DFT results

Crystal & Symmetry & Functional & Remark & Top optical phonon [cm⁻¹] & expt. \\
\hline
V$_5$Hf$_4$ & I4/mmm & PET-OMat-S (machine-learned potential) & without LO-TO splitting & 275 & - \\
CuAu-ordered copper gallium sulfide & - & DFT-LDA & without LO-TO splitting & 346 & CuGaS2 (chalcopyrite, I-42d): highest zone-centre phonon 372 cm⁻¹ (Raman spectroscopy) \\
InGdS$_2$ & R$\bar{3}$m & r2SCAN meta-GGA & without LO-TO splitting & 260 & - \\
AgSmSe2 & R-3m & PET-OMat-S (machine-learned potential) & without LO-TO splitting & 156 & - \\
Ga2Al2SbAs3 & P3m1 & DFT (PBEsol) & without LO-TO splitting & 360 & - \\
GaHgSbSe & R3m & SG4 & without LO-TO splitting & 229 & - \\
In$_2$Cu$_2$NiAgZr$_2$ & P$\bar{4}$m2 & PET-OMat-S (machine-learned potential) & without LO-TO splitting & 211 & - \\
wurtzite indium antimonide & P6$_3$mc & WC & without LO-TO splitting & 175 & InSb (zincblende, F-43m): highest zone-centre phonon 179.6 cm⁻¹ (300 K, polarized micro-Raman) \\
MoIr3Al2 & P4/mmm & PET-MAD-S 1.6 (machine-learned potential) & without LO-TO splitting & 401 & - \\
B3AlNAs3 & P3m1 & DFT (PBEsol) & without LO-TO splitting & 896 & - \\
NiPb$_2$F$_6$ & P$\bar{3}$m1 & PET-OMat-S (machine-learned potential) & without LO-TO splitting & 443 & - \\
Pt4Cu3Al & I4/mmm & EAM (force field) & doubtful: it relaxed to a cell whose proportions differ from the given one's by over 8%; without LO-TO splitting & 294 & - \\
Cu$_2$NiTi & P4/nmm & MACE-MPA-0 (machine-learned potential) & without LO-TO splitting & 267 & - \\
Rh$_5$Os$_4$ & I4/mmm & PET-OMat-S (machine-learned potential) & without LO-TO splitting & 226 & - \\
Ti2CrIr2NiAl2 & P-4m2 & PET-OMat-S (machine-learned potential) & without LO-TO splitting & 343 & - \\
PbCs$_2$Te$_2$ & Ibam & PET-MAD-S 1.6 (machine-learned potential) & without LO-TO splitting & 119 & - \\